Computed values

C [Fd-3m], -3% uniaxial strain along [001]; DFT (PBE) (remark: without LO-TO splitting); top zone-centre optical mode: 1337 1/cm; vs observed: unstrained C (diamond, Fd-3m): highest zone-centre phonon = 1332 cm⁻¹ (single crystal, Raman)
CsCl-type MnPd; DFT (PBE) (remark: not the ground state); density of states N(E) averaged over approximately E_F ± 0.2 eV: 0.544 states/eV per atom; mean magnitude of the group velocity on the Fermi surface: 6.192 10⁵ m/s; spin polarization ratio near the Fermi energy: -39.24 %; maximum site-projected spin moment: 3.873 μB; vs observed: MnPd (CuAuI type, P4/mmm): ordered moment = 4.4 μB (for Mn, 298 K, neutron diffraction)
HfTi2VSi4 [Pmmm]; r2SCAN meta-GGA; density of states N(E) averaged over approximately E_F ± 0.2 eV: 0.534 states/eV per atom
YInP2 [P4/mmm]; SevenNet-l3i5 (machine-learned potential); stiffness matrix element C44: 17.85 GPa; Voigt-Reuss-Hill Poisson ratio ν_VRH: 0.337; speed of sound (longitudinal, polycrystalline): 4.857 km s⁻¹; speed of sound (shear waves, polycrystal): 2.408 km s⁻¹; Debye temperature from elastic constants: 286.5 K
FePTe3, ultrathin sheet, in-plane uniaxial ε = +4%, ⊥ shortest lattice translation, other dimensions kept constant; DFT-LDA; E(ε) − E(0): 13.44 meV atom⁻¹; σ_2D (uniaxial, tensile positive): 2.716 N/m; density of states N(E) averaged over approximately E_F ± 0.2 eV: 0.566 states/eV per atom
In2GaP3 [Imm2], +2.25% shear deformation between [010] and [100]; PET-MAD-S 1.6 (machine-learned potential); E(ε) − E(0): 0.923 meV atom⁻¹; shear stress τ: 0.538 GPa
B1 mercury(II) telluride; MS2; volume per atom: 26.9 Å³/atom; vs observed: HgTe (F-43m): volume = 33.70 Å³/atom (diffraction)
HfMo3N4 [P2/m]; MACE-MPA-0 (machine-learned potential); minimum optical phonon frequency ω_min at the Γ point (imaginary modes negative): -91.91 1/cm